- monoclinic LaYSi<sub>2</sub>O<sub>7</sub> (C2): PBE volume per atom 14.0 Å³/atom
- K4CoZn3F12 (Cmmm): PBE+U volume per atom 14.1 Å³/atom
- RuCuAl4 (P4/mmm): r2SCAN E<sub>f</sub> -0.32 eV per atom
- orthorhombic OsRb<sub>2</sub>Cl<sub>3</sub>Br<sub>3</sub> (Fmm2), at the lattice parameters of K<sub>2</sub>OsCl<sub>3</sub>Br<sub>3</sub>: PBEsol average nearest-neighbour interatomic distance 2.632 Å, average Rb-site bond length (12 nearest neighbors) 3.520 Å
- wurtzite aluminium phosphide (P6<sub>3</sub>mc), -3.6% biaxial strain in (11-20), no Poisson relaxation: WC calculated energy gap 1.36 eV [experiment: unstrained AlP (zincblende, F-43m): band gap = 2.45 eV (298 K, indirect)]
- rhombohedral PtCdF<sub>6</sub> (R-3m): GLLB-SC (remark: doubtful) average electron effective mass 1.76 m_0
- Fe3Co3PtNi5 (Pm): PET-OMat-S (machine-learned potential) polycrystalline shear modulus in the Voigt-Reuss-Hill approximation 90.08 GPa, Hill-averaged Young's modulus 230.8 GPa, Poisson's ratio (Voigt–Reuss–Hill average) 0.281, polycrystalline longitudinal sound velocity 5.430 km s⁻¹, aggregate shear-wave velocity V<sub>S</sub> 2.997 km s⁻¹, Debye temperature Θ<sub>D</sub> from the average sound velocity 440.6 K
- Mo<sub>2</sub>S<sub>3</sub>Se, 2D form, +0.5% equibiaxial in-plane strain: HSE06@PBE calculated smallest direct gap 2.208 eV
- monoclinic AlGa<sub>3</sub>O<sub>6</sub> (Cm), [010] axis strained uniaxially by -3.6%: HSE06@PBE calculated energy gap 4.34 eV [experiment: Al0.5Ga1.5O3 (alloy, monoclinic beta, C2/m): band gap = 5.15 eV (film, XPS energy loss onset)]
- PdAs2 (C2/c): optB88-vdW volume per atom 20.7 Å³/atom [experiment: PdAs2 (Pa-3): volume = 17.87 Å³/atom (diffraction)]
- trigonal Al<sub>3</sub>Ga<sub>3</sub>P<sub>5</sub>As (P3m1): MACE-MPA-0 (machine-learned potential) volume per atom 21.3 Å³/atom
- orthorhombic TiW<sub>3</sub>S<sub>6</sub>Se<sub>2</sub> (Imm2): PBE+D3(BJ) density of electronic states g(E) within roughly 0.4 eV on either side of the Fermi level 0.305 states/eV per atom
- V2MnCoAs2 (R3m), -4.5% biaxial strain in the (11-20) plane: HSEsol calculated smallest direct gap 0.915 eV
- VSSe, 2D form: revPBE (remark: doubtful) electron affinity (EA) 5.21 eV
- CoCu (C2/m): PBE density 8.876 g/cm^3, average nearest-neighbour interatomic distance 2.461 Å, cell parameter a 11.11 Å, unit-cell parameter b 2.523 Å, lattice parameter c 8.401 Å, conventional unit cell angle β 128.9 degrees
- cubic AlCuCaLi (F-43m): PBE calculated energy gap 0.00 eV
- tetragonal SrBaOTe (P4/mmm): MS2 average electron effective mass 0.33 m_0
- MgNiO2 (R-3m), -2.4% biaxial strain in the (0001) plane: rigid-ion Morse (force field) energy relative to the unstrained structure 13.09 meV/atom, mean in-plane normal stress in the tension-positive convention -9.716 GPa
- CuAlTe2 (P3m1), -1% biaxial strain in the (0001) plane: PET-OMAD-S (machine-learned potential) lowest ω<sub>opt</sub>(Γ) (< 0 if imaginary) 34.86 cm-1
- RbHg2BO3F2 (R32): WC (remark: doubtful: it includes the strain energy of another functional's geometry) E<sub>f</sub> -1.53 eV per atom
- orthorhombic Ni<sub>3</sub>CoHf<sub>2</sub>Si<sub>4</sub> (C222): PET-OMat-S (machine-learned potential) lowest ω<sub>opt</sub>(Γ) (< 0 if imaginary) 95.33 cm-1
- alpha-quartz silicon dioxide, -2.4% (0001) biaxial strain: PBE cell parameter a 4.909 Å, lattice parameter c 5.544 Å, density 2.587 g/cm^3, average nearest-neighbour interatomic distance 1.624 Å, smallest first-neighbour distance of silicon 1.624 Å, maximum first-shell Si–neighbour separation r<sub>max</sub> 1.629 Å [experiment: unstrained SiO2 (quartz, P3121): a = 4.903, c = 5.393 Å; unstrained SiO2 (β-quartz (low-temperature form, trigonal), P3121): density = 2.65 g/cm³ (293 K)]
- monoclinic Cd<sub>2</sub>STe (Cm): SevenNet-0 (machine-learned potential) E<sub>f</sub> -0.53 eV per atom
- SnGe15 (P3m1): r2SCAN E<sub>f</sub> 0.04 eV per atom